DFT results

Within rev-vdW-DF2, AsBrCl4 (P-43m, no. 215) is found to have a calculated band gap of 0.86 eV.
CdSiAs2 (P-4m2, no. 115) was studied in HSE, where its calculated band gap equals 0.25 eV. As measured, CdSiAs2 (I-42d) has a band gap of 1.6 eV.
Within r2SCANh, CaCdB2O5 (Pc, no. 7) is found to have a calculated band gap of 4.71 eV.
Within HSE, Rb3ScV2O8 (P-3m1, no. 164) is found to have a calculated band gap of 4.72 eV.
Within r2SCAN+U, MnMo2O4 (I41/amd, no. 141) is found to have a calculated band gap of 2.52 eV.
Within HSE, Dion–Jacobson RbPrTa2O7 (P4/mmm, no. 123) (remark: 4f levels left out) is found to have a calculated band gap of 3.87 eV.
α-PbF2 (Pnma) was studied in HSE, where its calculated band gap equals 5.30 eV. Experiment gives PbF2 (CaF2 type, Fm-3m) a band gap of 5.0 eV (approximate).
CeNiBN (P4/nmm, no. 129) was studied in GGA-PBE, where its calculated band gap equals 0.00 eV.
Within HSE, CeHg2F8 (I-42m, no. 121) is found to have a calculated band gap of 3.68 eV.
Lu3O4Cl (P4/mmm) was studied in r²SCAN, where its calculated band gap equals 1.31 eV.
Y2HfWO8 (C2) was studied in r2SCANh, where its calculated band gap equals 4.06 eV.
Within HSE, BaAu2SiS4 (I222, no. 23) is found to have a calculated band gap of 1.68 eV.